compound, space group, system, measured, theory, result
Na2ThF6, "P321, No. 150", -, -, HSE06, calculated least direct gap 9.23 eV
PdGeF8, "C2/c, No. 15", -, -, r²SCAN, density 4.48 g/cm³; energy above competing phases 7 meV/atom; cohesive energy 3.44 eV/atom
LaAcF6, "Pmma, No. 51", -, -, r2SCAN+rVV10, bulk modulus 120 GPa
VCrC2, "P63/mmc, No. 194", -, -, r²SCAN, density 6.05 g/cm³; cohesive energy 6.01 eV/atom; states at Fermi level 0.496 per eV per atom
Y3Fe2AlSi2, Cmcm, "double counting: fixed, kelvin: 600", -, PBEsol+DMFT at 600 K with a fixed double counting, "magnetic ions' share of the states at the poorer edge of the gap by DMFT, taken as 0 if there is no gap or a wide band sets it 0.0 %"
WMnB2, Amm2, -, -, r²SCAN, calculated band gap 0.00 eV
Rb3Au3Bi2, "R-3m, No. 166", -, -, HSE06, calculated band gap 1.45 eV
GaGe3O6, "Pmn21, No. 31", -, -, r²SCAN, volume 11.3 Å³ per atom
K2ICl2, "I4/m, No. 87", -, -, r²SCAN, volume 34.8 Å³ per atom
Ta2OsIrSi2, "P21/m, No. 11", -, -, PBE, formation energy -0.68 eV per atom
YCo3Ni2, P6/mmm, -, -, r²SCAN, anisotropy field in r2SCAN 9.9 T; magnetic hardness κ in r2SCAN 2.45; bound on the energy product in r2SCAN 135 kJ/m³; magnetisation μ0M in r2SCAN 0.82 T
CoF4, Cmce, -, -, r2SCAN+U, volume 12.4 Å³ per atom
Fe7Co5Ga4, "P-43m, No. 215", -, -, PBE, volume 11.7 Å³ per atom
CsAu2As, "R-3m, No. 166", -, -, r²SCAN, volume 37.6 Å³ per atom
NiZr2S4, Cm, -, -, DD-r2SCANH with spin-orbit coupling, excess of the least direct gap over the band gap by DD-r2SCANH 0.00 eV
ordered SrMnSb0.5As1.5, "Imm2, No. 44", -, -, HSE06, band gap by HSE06 0.45 eV
Li4SiO4, "Cm, No. 8", -, -, a fit to the RPA's screening (on r2SCAN's bands), inverse range of the screening 1.40 Å⁻¹
BiTeI, "P3m1, No. 156", -, band gap = 0.38 eV (trigonal layered ambient-pressure phase), G0W0 with spin-orbit coupling, calculated band gap 0.72 eV
LiCa3Mg, "R3m, No. 160", -, -, r2SCAN+rVV10, net magnetic moment 0.00 μB per atom
Cu2Ni6O7(OH)2, "C2/m, No. 12", -, -, r2SCAN+rVV10, net magnetic moment 0.00 μB per atom
K2CoMnS4, "F222, No. 22", -, -, r²SCAN, density 2.71 g/cm³; energy above competing phases 17 meV/atom; cohesive energy 3.69 eV/atom
Cs3OH(OH)2·2H2O, "Amm2, No. 38", -, -, r²SCAN, density 4.04 g/cm³; energy above competing phases 265 meV/atom; cohesive energy 3.23 eV/atom
LiPdRhI6, "Fdd2, No. 43", -, -, r2SCAN+rVV10, formation energy -0.48 eV per atom
NiBeSi, "Pnma, No. 62", spin-restricted, -, r²SCAN, bulk modulus 181 GPa